Simulation summary

| Compound | Symmetry | Case | Functional | Remark | Result | lab value |
|---|---|---|---|---|---|---|
| Pd8AgTe2 | C2/m | - | HSE06 hybrid DFT | - | mean density of states in a window of roughly ±0.4 eV centred on E_F 0.364 states/eV per atom | - |
| Fe4Al3 | - | (001)-oriented slab, approximately 10 Å thick, {100} in cubic notation, with indium replacing the outermost aluminum | DFT (PBEsol) | - | net magnetization 1.19 μB per atom | - |
| Eu3B2O6 | R-3c | point defect Si_B, sublattice concentration 1/8 | r2SCANh | - | calculated largest E_g near the Fermi energy 1.483 eV; calculated energy separation between the highest filled and lowest empty states 0.257 eV; net μ_spin per cell 83 μ_B; largest local spin magnetic moment μ_spin 6.792 μ_B | - |
| Ti3Nb2C4 | C2/m | - | PET-OMat-S (machine-learned potential) | - | formation energy -0.77 eV per atom | - |
| YRhPt | Imma | point defect Pt_Y^0, 36-atom simulation cell | r2SCAN meta-GGA | - | average outward movement of the atoms coordinating the defect site -0.060 Å; largest displacement magnitude among host-lattice atoms 0.447 Å | - |
| Rh3PtAl4 | P4/mmm | neutral Pt-on-Al antisite (next to 8 Rh), 32-atom cell | r2SCAN+SOC | - | mean density of states in a window of roughly ±0.4 eV centred on E_F 0.385 states/eV per atom | - |
| LaAg3Zn2 | P63/mmc | - | DFT (PBEsol) | - | C33 89.68 GPa; C44 18.93 GPa; ν_H 0.379; v_L (polycrystal) 3.586 km/s; speed of sound (shear waves, polycrystal) 1.586 km/s; elastic Debye temperature θ_D 197.8 K | - |
| YSc2InN | P2/m | W substituting for Sc, 1 in 12 | SOGGA | - | mean density of states in a window of roughly ±0.4 eV centred on E_F 0.516 states/eV per atom | - |
| ZrTa2Si2(101) surface | P4/mbm | 9.3-Å-thick slab | DFT (PBEsol) | - | vacuum work function 3.90 eV | - |
| Zr2Ag3PdSn2 | Pn-3m | - | r2SCAN meta-GGA | doubtful: the cell and its end members may not have kept one structure | E_mix (ref. ZrPd2Sn and ZrAg2Sn, both Fm-3m) -7.275 meV per atom | - |
| CaV2O6 | C2/m | point defect Te_V, 25% Te doping | RS-DDH | - | calculated largest E_g near the Fermi energy 2.581 eV; calculated energy separation between the highest filled and lowest empty states 1.873 eV; net μ_spin per cell 1 μ_B; largest local spin magnetic moment μ_spin 0.213 μ_B | - |
| 1T'-WTe2 | P21/m | nanosheet, 4-layer slab | optPBE-vdW | - | vacuum work function 4.68 eV | WTe2 (Pmn21): work function = 4.9 eV ((001) face, laser ARPES) |
| CsClF2 | R-3m | I substituting for Cl, 1 in 8 | DFT (PBEsol) | - | substitutional energy -0.88 eV | - |
| K2AuCoO4(010) surface | Amm2 | 6.6-Å-thick slab | r2SCAN+rVV10 | - | largest local spin magnetic moment μ_spin 1.624 μ_B | - |
| Mn2FeGe3 | Cmmm | point defect Vac_Ge^0 (site 1 of 2), 36-atom simulation cell | DFT (PBEsol) | doubtful | net μ_spin per cell 34.22 μ_B | - |
| MgPtSi | Pnma | Sn substituting for Si, 1 in 16 | r2SCAN meta-GGA | - | mean density of states in a window of roughly ±0.4 eV centred on E_F 0.282 states/eV per atom | - |
| Sr3Pt4Zn4 | Immm | point defect Vac_Zn^0 (3-fold site), 33-atom simulation cell | DFT (PBEsol) | - | mean density of states in a window of roughly ±0.4 eV centred on E_F 0.346 states/eV per atom | - |
| Sr4Ca4MgAg3 | P1 | - | PET-OMat-S (machine-learned potential) | - | bulk elastic modulus 21 GPa | - |
| Zr4NiSi4 | C2/m | - | DFT (PBEsol) | doubtful: the average over energy may be far from the value at the Fermi level itself, and can even change the other way | mean density of states in a window of roughly ±0.4 eV centred on E_F 0.467 states/eV per atom | - |
| La3Au3Sb4 | I-43d | P substituting for Sb, 1 in 16 | DFT (PBEsol) | - | substitutional energy 0.50 eV | - |
| ZrPd6Au2(100) surface | C2/m | 4.2-Å-thick slab | r2SCAN meta-GGA | - | average nearest-neighbor distance 2.715 Å; slab thickness d between the centres of the outermost atoms 2.954 Å; min. internuclear distance 2.559 Å | - |
| SnGePt2O8 | Immm | - | r2SCAN meta-GGA | - | average volume per atom 10.8 Å^3/atom | - |
| ordered Hf0.5Ti0.5Se2(110) surface | Imma | 12.9-Å-thick slab | HSE06 hybrid DFT | - | CBM depth below vacuum 5.19 eV | - |
| ordered Na0.75Li0.25O | Cm | - | RPA@r2SCAN | - | formation energy -1.30 eV per atom | - |